* YGeS in P4/nmm, (100) surface, 11.2 Å film: PET-OMAD-S (machine-learned potential) surface energy 1.3 J/m²
* LiRh4ZnGa2 in P4/mmm: optPBE-vdW density of states within about 0.4 eV of the Fermi level 0.511 states/eV per atom
* In<sub>2</sub>IrBa in Cmcm, (110) surface, 8.2 Å film: PBEsol density of states within about 0.2 eV of the Fermi level 0.773 states/eV per atom
* V<sub>2</sub>Ti in Fd-3m, W substituting for Ti, 1 in 8: r2SCAN lattice constant a 7.070 Å, mean distance from the doped site to its 16 nearest neighbours 2.937 Å, change in volume per atom -0.925 %
* CuCa<sub>3</sub>N<sub>2</sub>S in P4/mmm: HSE06 calculated band gap 0.0 eV
* In<sub>5</sub>P<sub>2</sub>As<sub>3</sub> in C2, (100) surface, 14.2 Å film: PBEsol surface energy 0.8 J/m²
* ZrSnO4 in C2/c, (001) surface, 7.6 Å film: rigid-ion Morse (force field) surface energy 1.9 J/m²
* alpha-Mg<sub>2</sub>C<sub>3</sub>, Br substituting for Mg, 1 in 16: r2SCAN lattice constant a 5.287 Å, lattice constant b 6.518 Å, lattice constant c 3.773 Å, mean distance from the doped site to its 5 nearest neighbours 2.581 Å, change in volume per atom 3.805 %
* BiSc<sub>6</sub>Se<sub>3</sub> in P2<sub>1</sub>/m: r2SCAN density of states within about 0.4 eV of the Fermi level 0.666 states/eV per atom
* ZrWMoN2 in Cc, neutral Zr vacancy, 30-atom cell, from the pure elements: r2SCAN formation energy 3.1 eV
* PtIn2 in I4/mcm: PBEsol volume 20 Å³ per atom; vs measured: PtIn2 (Fm-3m): volume = 21.37 Å³/atom (diffraction)
* GaHgCdCuSe<sub>4</sub> in C2: HSE06 calculated band gap 0.9 eV
* Al<sub>3</sub>RuTi<sub>2</sub> in P6<sub>3</sub>/mmc, neutral missing Ti atom, 36-atom cell: HSE06 density of states within about 0.4 eV of the Fermi level 0.461 states/eV per atom
* BeZnSi2As4 in C2: HSE06 calculated band gap 1.7 eV
* güggenite (Cu<sub>2</sub>MgO<sub>3</sub>): MS-PBEl density of states within about 0.4 eV of the Fermi level 0.364 states/eV per atom
* monoclinic WP<sub>2</sub>, neutral Cu at an interstitial site, 36-atom cell, P-rich: r2SCAN+SOC (remark: doubtful: it includes the strain energy of another functional's geometry) formation energy 2.3 eV